WSi2(001)/TaON(11-1)
functional: r2SCAN+rVV10
remark: this method failed a lab check: work of separation
work of separation: 2.25 J/m²

monolayer GaSe stacked on monolayer ZnPS3
functional: r2SCAN+rVV10 with HSE06 band edges
electron barrier from the lower sheet into the upper: -0.00387 eV

MgSiN2(010)/Si2N2O(110)
functional: r2SCAN+rVV10
work of separation: 4.22 J/m²
shortest distance across: 1.68 Å
interface dipole: -0.159 eV

Ca3SnO(100)/BaNiO3(11-20)
functional: r2SCAN+rVV10
work of separation: 1.53 J/m²
shortest distance across: 2.30 Å
interface dipole: -2.32 eV

Cu3Au(100)/ZrN(100)
functional: r2SCAN+rVV10
work of separation: 2.44 J/m²
shortest distance across: 2.08 Å
contact potential: 2.49 eV

SnO2(100)/ScAlN2(010) [wurtzite (10-10)]
functional: r2SCAN+rVV10
work of separation: 3.08 J/m²
shortest distance across: 2.16 Å
interface dipole: 3.20 eV

α-molybdenum disilicide
functional: r2SCAN
volume: 13 Å³ per atom
experiment: volume = 13.42 Å³/atom (diffraction)

P2/c ScNbO4(110) on P21/c Mg3P2O8(011)
functional: r2SCAN+rVV10
work of separation: 0.897 J/m²
shortest distance across: 1.99 Å
interface dipole: -1.58 eV

RbLuO2(10-14)/WSe2(0001), fit 2
functional: r2SCAN+rVV10
work of separation: 0.356 J/m²
shortest distance across: 3.36 Å
interface dipole: -0.694 eV

Pm-3m ScAl3(100) on P212121 GeF2(011)
functional: r2SCAN+rVV10
shortest distance across: 1.70 Å
interface dipole: -0.0714 eV

NaCl(100)/K2MgH4(001)
functional: r2SCAN+rVV10 with HSE06 band edges
valence offset (film less substrate): -2.53 eV
conduction offset (film less substrate): -0.448 eV

InP/In0.5Al0.25Ga0.25As heterostructure on a (001) InP substrate
functional: HSE06+SOC
electron barrier from the first layer into the second: -0.0619 eV
hole barrier from the first layer into the second: -0.309 eV
calculated first layer's gap: 1.38 eV
calculated second layer's gap: 1.01 eV

CoO(100)/MgMoN2(10-12)
functional: r2SCAN+rVV10
work of separation: 1.90 J/m²
shortest distance across: 2.05 Å
interface dipole: -0.935 eV

P-421m BaS3(101) on Fd-3m Ge(111)
functional: r2SCAN+rVV10 with HSE06 band edges
valence offset (film less substrate): -0.788 eV
conduction offset (film less substrate): 0.993 eV

film of Hf on ZrO2
functional: r2SCAN with HSE06 band edges
remark: a learned potential made the glass; doubtful
hole barrier: 4.18 eV

Sc4Al2O (space group I4/mmm)
functional: r2SCAN
density: 3.06 g/cm³
energy above competing phases: 119 meV/atom
cohesive energy: 4.87 eV/atom
states at Fermi level: 0.17 per eV per atom

YB12(110)/TiN(100)
functional: r2SCAN+rVV10
work of separation: 1.90 J/m²
shortest distance across: 1.53 Å
contact potential: 2.46 eV

ZrIr3(100)/TiC(100)
functional: r2SCAN+rVV10
work of separation: 3.90 J/m²
shortest distance across: 2.05 Å
contact potential: 0.497 eV

Na2S(110)/Si(110), fit 3
functional: r2SCAN+rVV10 with HSE06 band edges
valence offset (film less substrate): -2.06 eV
conduction offset (film less substrate): 0.414 eV

AlGaN2 (space group P3m1, no. 156)
functional: r2SCAN+rVV10
formation energy: -1.2 eV per atom

monolayer WSi2N4 stacked on monolayer MoS2
functional: HSE06 with r2SCAN's spin-orbit shift
calculated lower sheet's gap: 2.07 eV
calculated upper sheet's gap: 2.73 eV

YZn(110)/cubic TaN(100), fit 2
functional: r2SCAN+rVV10
work of separation: 2.30 J/m²
shortest distance across: 2.23 Å
contact potential: 0.649 eV

Mo(111)/Bi2Se3 monolayer
functional: r2SCAN+rVV10
remark: the sheet didn't stay whole
unrelaxed work of separation: 4.55 J/m²
spacing: 1.49 Å
work function of the contact: 4.02 eV
change of vacuum level on adding the sheet: 1.04 eV

CuAl2(101)/HfSe3(101)
functional: r2SCAN+rVV10
remark: this method failed a lab check: work of separation
work of separation: 1.11 J/m²

hexagonal NbN(10-10)/Nb(100)
functional: r2SCAN+rVV10
work of separation: 3.84 J/m²
shortest distance across: 2.04 Å
contact potential: 1.85 eV

monolayer ZrNBr stacked on monolayer GaS
functional: r2SCAN+rVV10 with HSE06 band edges
remark: this method failed a lab check: barrier for holes
hole barrier from the lower sheet into the upper: 0.191 eV

LiBr(100)/SrSe(100)
functional: r2SCAN+rVV10
work of separation: 0.303 J/m²
shortest distance across: 2.57 Å
interface dipole: 0.207 eV

Cu2GeS3(010)/ZnTe(110)
functional: r2SCAN+rVV10 with HSE06 band edges
valence offset (film less substrate): -0.158 eV
conduction offset (film less substrate): -0.962 eV

Fe3C(010)/B6O(10-11)
functional: r2SCAN+rVV10
remark: this method failed a lab check: work of separation
work of separation: 3.98 J/m²

tetragonal GeO2(100)/Ag2SiO3(001)
functional: r2SCAN+rVV10 with HSE06 band edges
valence offset (film less substrate): -1.24 eV
conduction offset (film less substrate): 0.492 eV

InSb/HgxCd1−xTe (x = 0.5) heterostructure on a (110) InSb substrate
functional: HSE06+SOC
hole barrier from the first layer into the second: 0.367 eV
calculated first layer's gap: 0.0771 eV
calculated second layer's gap: 0.426 eV

monoclinic BiVO4(010)/Bi2TeO6(010)
functional: r2SCAN+rVV10
work of separation: 1.58 J/m²
shortest distance across: 2.31 Å
interface dipole: 0.101 eV